First-principles data

r2SCAN+U predicts that orthorhombic yttrium molybdenum oxide YMoO₃ in No. 62 has a largest altermagnetic splitting between spin-up and spin-down bands of 0.15 eV, a mean altermagnetic spin-splitting energy ⟨ΔE⟩ of 0.019 eV and an energy of the lowest non-altermagnetic order relative to the lowest altermagnetic order of 3.8 meV per magnetic atom.
an optimally tuned hybrid (PBE-based) gives CdZn4S5 in Imm2 a tuned short-range Fock exchange fraction α of 31.3 % and a Wannier function spread (tuning orbital) of 2.77 Å².
DFT (r2SCAN) gives orthorhombic thallium strontium oxide Tl₂Sr₂O₅ in No. 36 a G of 35 GPa and a tensile modulus of 93 GPa.
diffusion Monte Carlo on cohesion (with LDA's fixed nodes) gives rhombohedral AlSbO₃ in No. 148 a DMC atomization energy per atom of 5.29 eV atom⁻¹.
DFT (r2SCAN) gives tetragonal strontium cobalt nitride Sr₂CoN₂ in No. 139 a theoretical density of 4.70 g cm⁻³, a decomposition energy (negative if stable) of -3 meV per atom and a cohesive energy per atom of 4.26 eV atom⁻¹.
r2SCAN+rVV10 gives MgZnTe2 in P-4m2 a cell volume per atom of 30.7 Å3/atom.
DFT (r2SCAN) gives Rb2AsS3 in P21/c a magnetic moment of 0.00 μ_B/atom.
r2SCAN+U gives monoclinic WO₅P in No. 15 a cell volume per atom of 12.3 Å3/atom. Experiment gives WO5P (Pna21) a volume of 13.67 Å³/atom (diffraction).
r2SCAN+U+rVV10 predicts that tetragonal titanium tin oxide Ti₂SnO₆ in No. 136 has a theoretical density of 5.24 g cm⁻³ and a decomposition energy (negative if stable) of 29 meV per atom.
DFT (r2SCAN) predicts that the (100) surface of MgAl2GeN4 in Pmn21 has a surface energy of 2.20 J/m^2.
DFT (r2SCAN) predicts that the (10-13) face of hexagonal DyZnGa intermetallic in No. 194 has a workfunction of 3.53 eV.
DFT (r2SCAN) predicts that tetragonal sodium lithium sulfide NaLiS in No. 129 has a calculated band gap Eg of 3.88 eV.
DFT (r2SCAN) predicts that a Cu3Au-type Mn₃Sb(221) slab has a workfunction of 3.92 eV.
DFT (r2SCAN) predicts that orthorhombic sodium gallium fluoride Na₅GaF₈ in No. 65 has a magnetic moment of 0.00 μ_B/atom.
r2SCAN+rVV10 gives orthorhombic potassium lithium antimonide K₂LiSb in No. 63 a cell volume per atom of 34.9 Å3/atom.
r2SCAN+rVV10 gives an orthorhombic Au₂GeSeS₂(100) slab in No. 36 a surface energy of 0.19 J/m^2.